DFT results

Q: What does rev-vdW-DF2 give for rhombohedral MoS2 (ε_biax = -1.5% in the (0001) plane)?
A: The atomic volume is 17.5 Å³/atom.
Experimentally, unstrained MoS2 (R3m) has a volume of 17.68 Å³/atom (diffraction).

Task: estimate the PBE+D3(BJ) result for PtS2Se2V [P2/m].
Answer: atomic volume 18.8 Å³/atom

Q: What does DFT-PBE give for face-centered tetragonal In?
A: The atomic volume is 27.5 Å³/atom.
Experiment gives it a volume of 26.14 Å³/atom (diffraction).

Task: estimate the DFT (LDA) result for CoNiGe2 [Pmc21].
Answer: atomic volume 12.5 Å³/atom